Compound & Symmetry & Case & Theory & Remark & Result & experimental value \\
\hline
CdI2-type NiO2 & - & 2D sheet, 1-layer-thick film & vdW-DF & - & formation energy -0.77 eV per atom & - \\
Rh(1 1 1) & Fm-3m, no. 225 & 10.9 Å slab & DFT (PBE) & - & density of states at the Fermi level 1.692 states/eV per atom & - \\
Pt3Ge2(1 0 0) & Cmcm, no. 63 & 5.3 Å slab & DFT (PBE) & - & density of states within about 0.2 eV of the Fermi level 0.519 states/eV per atom & - \\
SnGe4Te5 & Cm, no. 8 & neutral Ge on the Te site (site 4 of 5), 30-atom host supercell & DFT (PBEsol) & - & mean outward shift of the defect site's first shell of neighbours -0.253 Å; largest shift of a host atom 0.317 Å & - \\
BAlPSb & R3m, no. 160 & - & DFT (PBEsol) & - & volume 19.3 Å³ per atom & - \\
H4CdZnO4 & P2/m, no. 10 & 2D sheet, 1-layer-thick film & r2SCAN+D3(BJ) & - & cleavage energy 0.61 J/m² & - \\
MoHfN2 & P-6m2, no. 187 & - & PET-OMAD-S (machine-learned potential) & without LO-TO splitting & highest zone-center phonon 577 cm⁻¹ & - \\
Bi2Pt(1 0 0) & I4/mmm, no. 139 & 5.1 Å slab & MACE-MPA-0 (machine-learned potential) & - & surface energy 0.56 J/m² & - \\
Hf2SrBaO6 & Imm2, no. 44 & F at the O position (site 2 of 3), 16.7% F doping & r2SCAN meta-GGA & - & lattice constant a 5.889 Å; lattice constant b 8.408 Å; lattice constant c 5.846 Å; mean distance from the doped site to its 2 nearest neighbours 2.236 Å; change in volume per atom 2.285 % & - \\
AlGaScN3 & P3m1, no. 156 & neutral N self-interstitial, relative to the pure elements, supercell of 36 atoms & PW91 & doubtful: it includes the strain energy of another functional's geometry & formation energy 2.30 eV & - \\
TiZrN2 & Pmmn, no. 59 & neutral Ti vacancy, 32-atom host supercell & DFT (PBEsol) & - & mean outward shift of the defect site's first shell of neighbours 0.069 Å; largest shift of a host atom 0.092 Å & - \\
O1-CoO2 & - & 2D sheet, thickness of 2 layers & vdW-DF-cx & - & magnetic moment 0.24 μB per atom & - \\
MoWS2Se2 & Cm, no. 8 & 2D sheet, 1-layer-thick film & PBE0@PBE & - & calculated band gap 2.73 eV & MoWS2Se2 (alloy, P63/mmc): optical gap 1.74 eV (nanostructure, UV-Vis absorbance) \\
MgMnS2 & Cm & (010) surface, 7.3 Å film & WC & not the ground state & largest spin moment on one atom 4.046 μB & - \\
HfZr2CN2 & Imm2 & (010) surface, 6.9 Å film & DFT-LDA & - & work function 2.83 eV & - \\
NbZrC2(11-20) & R-3m, no. 166 & 6.5 Å slab & PET-MAD-S 1.6 (machine-learned potential) & - & surface energy 3.30 J/m² & - \\
Si4SnGe3 & Pm, no. 6 & - & DFT (PBEsol) & - & volume 23.3 Å³ per atom & - \\
Ti4NiPt3Si4 & P-43m & - & PET-OMat-S (machine-learned potential) & - & transverse speed of sound in a polycrystal 3.078 km/s; elastic Debye temperature 402.4 K & - \\
WSiC2 & P63mc & - & DFT (PBEsol) & - & density of states within about 0.2 eV of the Fermi level 0.458 states/eV per atom & - \\
CuNiS2 & P3m1 & Pt substituting for Ni (site 3 of 3), 1 in 9 & r2SCAN meta-GGA & doubtful: it includes the strain energy of another functional's geometry & substitution energy 0.44 eV & - \\
FeMnTe2 & P-3m1, no. 164 & - & MACE-MPA-0 (machine-learned potential) & - & volume 20.8 Å³ per atom & - \\
Al4InP3As2 & Cm, no. 8 & - & HSE06 hybrid DFT & - & calculated smallest direct gap 2.109 eV & - \\
RhCo & R-3m & Cu substituting for Co, 1 in 16 & PET-OMat-S (machine-learned potential) & - & substitution energy 0.06 eV & - \\
AlGaNAs(11-20) & P3m1, no. 156 & 5.3 Å slab & DFT-LDA & - & electron affinity 4.33 eV & - \\